At the r²SCAN level, the (001) surface of NiV4S8 in C2/m (ending in 2 S over V, from the bulk band edges) shows an E_vac − E_VBM of 5.76 eV. At the HSE06 level, a (110)-oriented surface of VAlO4 in C2221, orthorhombic (terminated by O over AlVO2, from the bulk band edges) shows an E_vac − E_VBM of 9.55 eV. At the r²SCAN level, a (010)-oriented surface of double perovskite CaSr2TeO6 (terminated by O over O and SrO, from the bulk band edges) shows an E_vac − E_VBM of 6.76 eV. According to r²SCAN+rVV10, a (010)-oriented surface of NbBa3P3O in Pnma, orthorhombic (terminated by Ba over P, from the bulk band edges) has an E_vac − E_VBM of 3.30 eV. According to r²SCAN, a (112)-oriented surface of BiGaPt2Ti2 in I-42d, tetragonal (terminated by GaBi over Pt, from the bulk band edges) has an E_vac − E_VBM of 4.91 eV. At the HSE06 level, a (10-10)-oriented surface of Ge3Te2Se in P3m1, trigonal (terminated by GeTe over GeTe, from the bulk band edges) shows an E_vac − E_VBM of 4.71 eV. At the r²SCAN+U level, a (130)-oriented surface of CaTi2O4-type Cr2MgO4 (terminated by O over Mg, from the bulk band edges) shows an E_vac − E_VBM of 4.65 eV. According to r²SCAN, a (001)-oriented surface of GaPt2Ti2Sb in I-42d, tetragonal (terminated by 2 Pt over Ti2GaSb, from the bulk band edges) has an E_vac − E_VBM of 5.03 eV. According to r²SCAN, a (001)-oriented surface of Ti2PbO5 in Pmmn, orthorhombic (terminated by Pb over 2 O and 2 Ti, from the bulk band edges) has an E_vac − E_VBM of 4.84 eV. At the HSE06 level, a (001)-oriented surface of CaSiP2 in I-42d, tetragonal (terminated by a half layer of P over CaSi, from the bulk band edges) shows an E_vac − E_VBM of 5.08 eV. According to r²SCAN, a (10-11)-oriented surface of IrSrTeO6 in P312, trigonal (terminated by O over O and Te, from the bulk band edges) has an E_vac − E_VBM of 5.44 eV. According to HSE06, a (010)-oriented surface of AlGaO3 in Pna21, orthorhombic (terminated by 2 O over Ga, from the bulk band edges) has an E_vac − E_VBM of 9.11 eV. At the r²SCAN+rVV10 level, a (100)-oriented surface of ordered ZrSe0.5S1.5 in C2/m, monoclinic (terminated by Se over 3 S, from the bulk band edges) shows an E_vac − E_VBM of 6.38 eV. When ZrSe0.5S1.5 (alloy, P-3m1) is measured, the ionisation energy is 6.74 eV ((001) face, photoemission threshold). According to HSE06, a (010)-oriented surface of TaGa2SbO8 in Cmmm, orthorhombic (terminated by 2 O over Ga2TaSbO4, from the bulk band edges) has an E_vac − E_VBM of 8.51 eV. At the HSE06 level, the (100) surface of Ba(OH)I in Pnma (ending in I over O, from the bulk band edges) shows an E_vac − E_VBM of 7.28 eV. At the r²SCAN level, a (11-20)-oriented surface of Tb3WO9B in P63, hexagonal (terminated by Tb over TbO2, from the bulk band edges) (remark: 4f levels left out) shows an E_vac − E_VBM of 5.81 eV. At the HSE06 level, a (111)-oriented surface of C10H12Br4N2Pb in C2/m, monoclinic (terminated by Br over Br and 2 H, from the bulk band edges) shows an E_vac − E_VBM of 6.18 eV. At the HSE06 level, the (22-1) surface of KHoW2O8 in C2/c (ending in O over KWO, from the bulk band edges) (remark: 4f levels left out) shows an E_vac − E_VBM of 7.93 eV. According to HSE06, a (001)-oriented surface of orthorhombic perovskite CdKF3 (terminated by 2 F over F, from the bulk band edges) has an E_vac − E_VBM of 8.35 eV. According to HSE06, the (100) surface of SrCaMgSbP in Cmc21 (ending in SrCaMgSbP over SrCaMgSbP, from the bulk band edges) has an E_vac − E_VBM of 3.95 eV. At the r²SCAN level, the (11-20) surface of CoAuS2 in R-3m (ending in CoAuS2 over CoAuS2, from the bulk band edges) shows an E_vac − E_VBM of 5.68 eV. At the HSE06 level, a (100)-oriented surface of AgB2S4O16 in P-1, triclinic (terminated by O over SO2, from the bulk band edges) shows an E_vac − E_VBM of 9.97 eV. According to HSE06, a (20-1)-oriented surface of WAlO4 in C2/m, monoclinic (terminated by O over O and Al, from the bulk band edges) has an E_vac − E_VBM of 7.68 eV. At the r²SCAN+U+rVV10 level, a (001)-oriented surface of CrBr2 in C2/m, monoclinic (terminated by Br over Cr, from the bulk band edges) shows an E_vac − E_VBM of 5.87 eV. According to HSE06, a (001)-oriented surface of AuKO2 in Pmmm, orthorhombic (terminated by a half layer of K over O, from the bulk band edges) has an E_vac − E_VBM of 2.79 eV. At the HSE06 level, a (001)-oriented surface of MoNiSr2O6 in I4/m, tetragonal (terminated by NiMoO4 over Sr2O2, from the bulk band edges) shows an E_vac − E_VBM of 7.01 eV. According to r²SCAN, a (001)-oriented surface of NbInSr2O6 in P21/c, monoclinic (terminated by 2 O over InNb, from the bulk band edges) has an E_vac − E_VBM of 6.29 eV. According to HSE06, the (0001) surface of In2TeSe in P-6m2 (ending in Te over In, from the bulk band edges) has an E_vac − E_VBM of 5.28 eV. According to r²SCAN, a (10-1)-oriented surface of NbBa2Li3N4 in C2/c, monoclinic (terminated by Ba over N, from the bulk band edges) has an E_vac − E_VBM of 1.99 eV. At the HSE06 level, the (10-1) surface of CsLa(SO4)2 in P21/c (ending in half a plane of O over half a plane of O, half a plane of O, S, half a plane of O, CsLaO, S, O, O, O, O, O, O, S, CsLaO and 2 O, from the bulk band edges) shows an E_vac − E_VBM of 8.57 eV. According to HSE06, the (110) surface of BaFeF4 in Cmc21 (ending in F over Ba, from the bulk band edges) has an E_vac − E_VBM of 3.96 eV. At the r²SCAN level, a (100)-oriented surface of FeSbS in P21/c, monoclinic (terminated by Sb over Fe, from the bulk band edges) shows an E_vac − E_VBM of 4.88 eV.